Calculated properties

Crystal, Space group, System, Method, Remark, Result, expt.
hexagonal MgTiAu2Si2, "P-6m2, no. 187", at the lattice parameters of MgScAu2Si2, HSE06, -, theoretical VBM–CBM gap 0.00 eV, -
monoclinic SnGe9, "Cm, no. 8", -, HSE06, -, theoretical lowest direct band-gap energy E_dir 0.341 eV, "Ge0.9Sn0.1 (alloy, Fd-3m): smallest direct gap 0.53 eV (film, 59 nm, 82 K, photovoltage spectroscopy)"
Sr8RuIr3, Pm-3m, "+2% uniaxial strain along [111], other dimensions held", PBEsol, -, "strain-induced change in total energy 1.801 meV atom⁻¹; uniaxial stress (+ tensile, − compressive) 0.947 GPa", -
CdIr2Sn2, P-3m1, +3% biaxial strain in the (0001) plane, PBEsol, -, N(E) within ~0.2 eV of E_F 0.504 states/eV per atom; strain-induced change in total energy 18.14 meV atom⁻¹; mean in-plane normal stress in the tension-positive convention 5.093 GPa, -
monoclinic In2Te, "C2/m, no. 12", under biaxial strain of -3% in the (001) plane, PBEsol, -, V/N 28.4 Å^3/atom, -
tetragonal YPtZnAl2, "I4mm, no. 107", -, PET-MAD-S 1.6 (machine-learned potential), -, bulk modulus B_0 97 GPa, -
monoclinic HfS3 (hafnium trisulfide), "P21/m, no. 11", uniaxially strained by +3% along [010], rVV10, without LO-TO splitting, highest optical phonon frequency at Γ 493 cm-1, "unstrained HfS3 (monoclinic P2_1/m, P21/m): highest zone-centre phonon 524 cm⁻¹ (single crystal, 300 K, Raman)"
trigonal Sn2S3Se, "P-3m1, no. 164", -, r²SCAN+D3(BJ), -, wavenumber of the lowest-lying optical phonon at the Brillouin zone centre (negative if imaginary) 71.02 cm-1, -
cubic VCu2Al, "Fm-3m, no. 225", -, r2SCAN, doubtful: two programs disagree under PBEsol, RI at 589 nm 2.509; 589 nm extinction coefficient 2.476, -
trigonal LiAlSe2 (lithium aluminum selenide), "P-3m1, no. 164", -, PBEsol, -, static dielectric constant κ 16.4, -
trigonal In7SnPb, "P312, no. 149", -, PBEsol+SOC, -, N(E) within ~0.4 eV of E_F 0.464 states/eV per atom, -
ZrMo2O8, Pmn21, -, MACE-MPA-0 (machine-learned potential), -, V/N 20.2 Å^3/atom, volume 17.87 Å³/atom (diffraction)
SnGeSeTe, R3m, -3% biaxial strain in the (0001) plane, BEEF-vdW, -, V/N 29.9 Å^3/atom, -
TaSi5C6, P3m1, -, LDA, -, N(E) within ~0.4 eV of E_F 0.186 states/eV per atom, -
Sn3Si2, Imm2, +0.5% uniaxial strain along [010], r2SCAN, without LO-TO splitting, highest optical phonon frequency at Γ 384 cm-1, -
tetragonal Sc4YN5, "I4/m, no. 87", -, r2SCAN, -, ΔH_f -2.13 eV per atom, -